Computed values

## TiRu$_6$Al (Pmm2, No. 25)
PET-OMat-S (machine-learned potential) results
volume per atom: 14.1 Å3/atom

## Cs$_3$RbIr$_2$Cl$_2$Br$_{10}$ (Pmm2, No. 25)
DFT-PBEsol results
volume per atom: 31.4 Å3/atom

## L12 CoPt$_3$
MEAM (force field) results
volume per atom: 14.3 Å3/atom
measured: volume 14.06 Å³/atom (diffraction)

## Ba2BiTaO6 (C2/m), +1.5% biaxial strain in the (010) plane
DFT-r2SCAN results
volume per atom: 16.1 Å3/atom

## Pb$_4$Sn$_2$Se$_5$Te (P3m1, No. 156), pressurized to 8 GPa
optB88-vdW results
volume per atom: 27.0 Å3/atom

## CdHg$_3$Zn$_3$Se$_7$ (R3m, No. 160)
PET-MAD-S 1.6 (machine-learned potential) results
volume per atom: 26.5 Å3/atom

## Pb$_2$ZrO$_2$Se$_2$ (I4/mmm, No. 139)
DFT (LDA) results
volume per atom: 19.4 Å3/atom

## cadmium metastannate (R32, No. 155)
DFT-PBEsol results
volume per atom: 13.0 Å3/atom